| formula | space group | experiment | functional | result |
|---|---|---|---|---|
| Zr2Ir | I4/mcm | - | r²SCAN+rVV10, from the optical spectrum | Drude plasma frequency 3.46 eV |
| B19 MoIr | Pmma | - | PBEsol | electron-phonon-coupling-weighted log-average phonon energy 20.9 meV; clean-limit London penetration depth 34 nm; coherence length ξ of the defect-free superconductor 591 nm; relative width of the superconducting gap distribution on the Fermi surface 79 %; product λ⟨ω²⟩ of EPC constant and mean square phonon frequency 228 meV² |
| AgGe2As3 | Cmc21 | - | r²SCAN+D4 | formation energy from the elements 0.03 eV atom⁻¹ |
| hexagonal U₃ZrSb₅ | P6₃/mcm | - | r²SCAN+rVV10 | formation energy from the elements -0.73 eV atom⁻¹ |
| T2 phase W₅SiB₂ | - | - | r²SCAN, from the Fermi surface | average plasma frequency ωp 5.02 eV |
| K2SnGeH6 | Pm | - | r²SCAN+rVV10 | volume 17.2 Å3/atom |
| ScMoO4 | C2/m | - | r²SCAN+rVV10 | volume 11.4 Å3/atom |
| tetragonal YScAu₂Sn₂ | P4̄m2 | - | r²SCAN+rVV10 | D_calc 9.01 g/cm³; formation energy ΔEcp relative to the most competing phases 12 meV per atom; cohesive energy 4.75 eV atom⁻¹ |
| monoclinic SbAsOS₂ | P2₁/c | - | r²SCAN | mean in-plane effective mass of holes mh* 0.77 mₑ |
| monoclinic Lu₂ZrF₁₀ | P2₁ | - | r²SCAN | formation energy from the elements -4.21 eV atom⁻¹ |
| CoHg2 | P4/mmm | - | r²SCAN | magnetic moment 0.00 μB/atom |
| BaPaNi2P2 | P-3m1 | - | r²SCAN | transport spin polarisation Pt (negative for minority spin) 0.0 %; lowest plasma frequency ωp along any direction 1.41 eV; largest principal value of the plasma frequency tensor 2.07 eV; resistivity–MFP product 30.0 10⁻¹⁶ Ω m²; ρλ along the best axis 25.5 10⁻¹⁶ Ω m²; ρ0λ along the worst transport axis 46.0 10⁻¹⁶ Ω m² |
| tetragonal SrHgF₄ | I4/mcm | - | PBEsol | volume 15.4 Å3/atom |
| quicklime (CaO) | - | CaO (phase not stated): electron mass = 0.5 m_e (700 K, Hall mobility) | r²SCAN | CBM effective mass 0.57 mₑ |
| monoclinic neodymium dititanate | P2₁ | - | PBEsol, of the electrons alone, at long wavelengths | optical refractive index 2.366; optical birefringence 0.115 |
| hexagonal La₃PtCd₅ | P6̄2m | - | PBEsol | volume 25.0 Å3/atom |
| Y2PtZn | Fm-3m | - | r²SCAN | D_calc 8.39 g/cm³; cohesive energy 4.69 eV atom⁻¹; DOS at the Fermi level 0.454 per eV per atom |
| Ruddlesden-Popper Ba₃Zr₂S₇ | I4/mmm | - | r²SCAN+rVV10 | min. optical phonon freq. 37 cm^-1; maximum phonon frequency ω_max at Γ (with NAC) 432 cm^-1 |
| hexagonal boron nitride (BN) | P6̄m2 | - | r²SCAN, static, by perturbation theory | powder-averaged static SHG coefficient 9.55 pm/V; maximum static SHG coefficient for parallel polarizations 13.83 pm/V |
| orthorhombic Zr₃CdAl | Cmcm | - | r²SCAN | formation energy from the elements -0.28 eV atom⁻¹ |
| rhombohedral Ba₂Au | R3̄m | - | r²SCAN | volume 50.2 Å3/atom |
| orthorhombic potassium tetracyanothallate(III) (KTl(CN)₄) | Cmmm | - | r²SCAN | magnetic moment 0.00 μB/atom |
| orthorhombic BaThBr₆ | Pmma | - | r²SCAN+rVV10 | volume 31.0 Å3/atom |
| Ti3RhN | P4/mmm | - | r²SCAN | volume 13.2 Å3/atom |
| cubic TiRe | Pm3̄m | volume = 14.95 Å³/atom (diffraction) | r²SCAN | volume 14.9 Å3/atom |
| PtPo2 | P-3m1 | - | r²SCAN+D4 | D_calc 12.21 g/cm³; formation energy ΔEcp relative to the most competing phases -56 meV per atom; DOS at the Fermi level 0.43 per eV per atom |
| orthorhombic BaThTe₄ | Cmcm | - | r²SCAN+rVV10 | formation energy from the elements -1.43 eV atom⁻¹ |
| orthorhombic SnSiO₄ | Cmmm | - | r²SCAN | magnetic moment 0.00 μB/atom |
| tetragonal NaLi₃PdH₄ | I4mm | - | r²SCAN | formation energy from the elements -0.40 eV atom⁻¹ |
| BiPtS | Imma | - | r²SCAN | formation energy from the elements -0.39 eV atom⁻¹ |
| fcc lanthanum trihydride | - | - | r²SCAN | formation energy from the elements -0.68 eV atom⁻¹ |
| tetragonal CsHICl | P4/mbm | - | r²SCAN+rVV10 | formation energy from the elements -1.20 eV atom⁻¹ |